Formula; Symmetry; Case; Theory; Remark; Result; expt.
hexagonal Ag₂B; No. 194; -; HSE06; -; bulk modulus 106 GPa; -
tetragonal K₂LiAg₃V₂O₈; No. 81; biaxially strained by -2% in the (001) plane; HSE06; -; calculated band gap 3.32 eV; -
LaFeSe3; Pnma; spins alternating (001) planes; r2SCAN; -; volume 23.8 Å³/atom; -
cubic Cs₂SiH₆; No. 225; uniaxial strain ε = -1% along [001]; PET-OMAD-S (machine-learned potential); -; volume 16.2 Å³/atom; -
C18H12ClN3O3; P-1; at 8 GPa; r2SCAN+D3(BJ); without LO-TO splitting; highest zone-center phonon frequency 3379 cm-1; -
tetragonal ZrIr₂SiGe; No. 107; -; r2SCAN; -; volume 16.1 Å³/atom; -
rhombohedral Cs₂Rb₂HgSb₂; No. 166; -; PBEsol; doubtful; static dielectric constant 8.5; -
tetragonal GdAgOSe; No. 129; -; r2SCAN; -; volume 18.6 Å³/atom; -
monoclinic Ni₈AgAu; No. 10; -; EAM (force field); -; lowest optical phonon at the zone centre (negative if imaginary) 47.62 cm⁻¹; -
tetragonal FeMoO₄Cl; No. 129; -; sX-LDA; -; "calculated smallest direct gap 3.954 eV; largest spin moment on one atom 4.517 μB"; -
D1a WNi₄; -; -; LDA; -; density of states within about 0.2 eV of the Fermi level 0.917 states/eV per atom; -
rhombohedral Sr₃BiO₆; No. 148; uniaxial strain ε = -0.5% along [0001]; LDA; doubtful: the average over energy may be far from the value at the Fermi level itself, and can even change the other way; density of states within about 0.2 eV of the Fermi level 1.155 states/eV per atom; -
MnTe2; R-3m; -; TM; -; net magnetic moment 1.01 μB/atom; -
Pb2Cu2ZnO2S2; I4/mmm; -; PBEsol; -; bulk modulus 94 GPa; -
triclinic C₄H₁₂I₄N₂; No. 2; -; PBEsol; without LO-TO splitting; highest zone-center phonon frequency 3042 cm-1; -
YTaN2O; P4mm; on the lattice of LaTaN2O; HSE12; -; calculated smallest direct gap 2.348 eV; unstrained YTaN2O (alloy, Pnma): band gap 2.1 eV (diffuse reflectance)
Mg2HgZnSeTe3; P1; -; r2SCAN; -; "hole mass (harmonic mean over directions) 0.303 m_e; energy relative to the Pmm2 order -11.30 meV/atom"; -
cubic VS₂; No. 227; -; LDA (VWN); -; "density of states within about 0.4 eV of the Fermi level 0.816 states/eV per atom; largest spin moment on one atom 0.000 μB"; -
NbVO5; P4/nmm; +2% uniaxial strain along [001], other dimensions held; HSE06; -; calculated smallest direct gap 3.059 eV; -
ZrCo5; F-43m; -; EAM (force field); -; lowest optical phonon at the zone centre (negative if imaginary) 50.37 cm⁻¹; -
tetragonal Ga₂AsBi; No. 122; -; PET-OMAD-S (machine-learned potential); -; bulk modulus 50 GPa; -
monoclinic PS₂; No. 12; constrained to the AsS₂ lattice; MGGAC; -; mean electron effective mass 0.74 m_e; -
β-ZrSi; No. 63; -; PET-OMat-S (machine-learned potential); -; formation energy -0.94 eV/atom; ZrSi (phase not stated): formation enthalpy -155 kJ/mol (298 K)
monoclinic Co₄PtNi₃; No. 12; biaxially strained by -2.25% in the (100) plane; MACE-MPA-0 (machine-learned potential); -; volume 11.4 Å³/atom; -
orthorhombic NbVN₂; No. 25; -; TPSS; doubtful: it includes the strain energy of another functional's geometry; formation energy -1.09 eV/atom; -
ZrCo5NiGe6; Cmm2; +2% biaxial strain in the (010) plane, other dimensions held; PBEsol; -; "density of states within about 0.4 eV of the Fermi level 0.775 states/eV per atom; spin polarisation near the Fermi level 1.17 %; largest spin moment on one atom 0.110 μB; mean in-plane stress, positive in tension 8.684 GPa"; -
orthorhombic O; No. 67; -; r2SCAN+D3(BJ); doubtful; "mean distance to the nearest neighbour 1.203 Å; lattice constant b 7.654 Å; lattice constant c 4.107 Å; shortest distance from O to another atom 1.203 Å"; -
orthorhombic Nb₂WCo₄Ag; No. 47; uniaxial strain ε = -3% along [100]; OFR2; -; density of states within about 0.2 eV of the Fermi level 0.920 states/eV per atom; -
ScCa2TaO6; P4/mmm; -; r2SCAN; doubtful; hole mass (harmonic mean over directions) 1.385 m_e; -
cubic Rh₇Ag; No. 225; -; PET-OMAD-S (machine-learned potential); -; volume 13.8 Å³/atom; -
cubic Nb; No. 229; uniaxial strain ε = -2% along [001]; BEEF-vdW; -; "density of states within about 0.2 eV of the Fermi level 1.598 states/eV per atom; mean Fermi velocity 5.305 10⁵ m/s; energy relative to the unstrained cell 3.422 meV/atom; uniaxial stress, positive in tension -2.949 GPa"; -
tetragonal Au₅NiAs; No. 123; -; PET-OMat-S (machine-learned potential); -; bulk modulus 113 GPa; -